Calculated properties

At the PBEsol level, MgSnN₂ in I-42d shows an incompressibility of 128 GPa.
According to PET-OMAD-S (machine-learned potential), LiTiRhGe in F-43m has an incompressibility of 145 GPa.
According to PBEsol, SrLaPt2Sb2 in P-3m1 has an incompressibility of 78 GPa.
According to SevenNet-l3i5 (machine-learned potential), BaLaNi2Sb2 in P-3m1 has an incompressibility of 62 GPa.
According to r2SCAN, Ca₂LaO₃ in P-3m1 has an incompressibility of 119 GPa.
At the HSE06 level, ordered Hf₀.₅Zr₀.₅In₀.₅Al₀.₅ in P4mm shows an incompressibility of 107 GPa.
At the PBEsol level, NaSnH in P21/m shows an incompressibility of 21 GPa.
At the MACE-MPA-0+D3(BJ) (machine-learned potential) level, AgAuGa2Se4 in P2/m shows an incompressibility of 15 GPa.
At the PET-OMat-S (machine-learned potential) level, AgCuZnTiSe₄ in I-4 shows an incompressibility of 56 GPa.
At the PBEsol level, Ti6TaMoGe4 in C2/m shows an incompressibility of 156 GPa.
According to PET-MAD-S 1.6 (machine-learned potential), KSnAs in P3m1 has an incompressibility of 28 GPa.
According to MACE-MPA-0 (machine-learned potential), NbCuAl in P6₃/mmc has an incompressibility of 150 GPa.
As measured, AgInSe2 (chalcopyrite, I-42d) has a bulk modulus of 42 GPa. At the PET-OMat-S (machine-learned potential) level, AgInSe₂ in P3m1 shows an incompressibility of 41 GPa.
In the lab, ScVO4 (zircon, I41/amd) shows a bulk modulus of 178 GPa (300 K, high-pressure powder XRD). According to PET-OMAD-S (machine-learned potential), ScVO₄ in Cmcm has an incompressibility of 84 GPa.
At the r2SCAN level, ordered CaZnSi₀.₅Ge₀.₅ in P-6m2 shows an incompressibility of 59 GPa.
According to PBEsol, Mn₃Al₂Sn in P-3m1 has an incompressibility of 165 GPa.